We ran SevenNet-l3i5 (machine-learned potential) on alpha-cristobalite SiO2 and found that its average volume per atom is 15.4 Å^3/atom. In the lab, SiO2 (P41212) shows a volume of 14.11 Å³/atom (10 K, diffraction).
We ran PET-OMat-S (machine-learned potential) on NiAs-type NiTe (space group #194) (uniaxial [0001] strain of -3%) and found that its average volume per atom is 18.2 Å^3/atom. Experiment gives unstrained NiTe (P63/mmc) a volume of 18.45 Å³/atom (diffraction).
We ran MACE-MPA-0 (machine-learned potential) on NaPSeTe (space group #156) (pressure: 3 GPa) and found that its average volume per atom is 29.0 Å^3/atom.
When NbWAs2P2 (space group #8) (uniaxial [001] strain of -1.5%) is calculated with PBEsol, the average volume per atom is 16.1 Å^3/atom.
We ran LDA on BaHgAsF (space group #129) and found that its average volume per atom is 21.8 Å^3/atom.
We ran PBE+U on Li3Mn4NiO8 (space group C2/m) and found that its average volume per atom is 9.7 Å^3/atom.
We ran MS2 on cubic GeSe (+3% (001) biaxial strain) and found that its average volume per atom is 22.9 Å^3/atom. Measurements on unstrained GeSe (Pnma) find a volume of 22.57 Å³/atom (diffraction).
When AgAlTe2 (space group R-3m) is calculated with PBE, the average volume per atom is 25.1 Å^3/atom. Measurements on AgAlTe2 (I-42d) find a volume of 29.31 Å³/atom (diffraction).
When NiMn2Zn (space group P4/mmm) is calculated with MACE-MPA-0 (machine-learned potential), the average volume per atom is 13.1 Å^3/atom.
When PbSn4Se5 (space group #139) (uniaxial [100] strain of +2.25%) is calculated with PBEsol, the average volume per atom is 26.9 Å^3/atom.
When ScZnAlO4 (space group #160) (+1% (0001) biaxial strain) is calculated with r2SCAN, the average volume per atom is 10.9 Å^3/atom.
When GeSi3 (space group #160) (pressure: 0.5 GPa) is calculated with GFN1-xTB (tight binding), the average volume per atom is 22.4 Å^3/atom.
When NaAg4Sb2 (space group R-3m) is calculated with PET-OMAD-S (machine-learned potential), the average volume per atom is 21.9 Å^3/atom.
We ran rSCAN on Heusler LiPd2Ge (space group Fm-3m) and found that its average volume per atom is 13.7 Å^3/atom.
We ran PBE on SrTe2 (space group Pa-3) and found that its average volume per atom is 41.8 Å^3/atom.
When Na3Ag2F5 (space group #71) (uniaxial [001] strain of -1%) is calculated with PET-MAD-S 1.6 (machine-learned potential), the average volume per atom is 13.5 Å^3/atom.